Simulation summary

formula & symmetry & case & expt. & theory & remark & volume [A^3/atom] \\
\hline
Al₃GaPAsSb₂ & Amm2 & - & - & r2SCAN+D4 & - & 25.0 \\
In₃Ga₂Al₂As₇ & I4̄m2 & - & - & GFN1-xTB (tight binding) & doubtful: the cell isn't fully relaxed & 24.2 \\
Ta3WN4 & P-6m2 & - & - & r²SCAN & - & 10.6 \\
W₄AuSnC₂ & P6̄m2 & - & - & PET-OMAD-S (machine-learned potential) & - & 14.2 \\
ScYAl₂N₄ & P2/m & - & - & r²SCAN & - & 10.6 \\
CdAlSbTe & R3m & - & - & PBEsol & - & 31.4 \\
ScAlPAs & R3m & -1% isotropic strain within the (112̄0) plane & - & PET-MAD-S 1.6 (machine-learned potential) & - & 24.2 \\
TiZn₂ & P3̄m1 & - & TiZn2 (P63/mmc): volume 15.19 Å³/atom (diffraction) & r²SCAN & - & 14.7 \\
Ga₂Ge₂O₇ & C2/m & - & - & HSE06 & - & 11.3 \\
Au₄Cu & I4/mmm & - & - & LDA & - & 15.5 \\
RbKPdBr₄ & Pmmm & - & - & LDA & - & 31.6 \\
NiAg₄Cu₂ & I4/mmm & - & - & PBEsol & - & 15.3 \\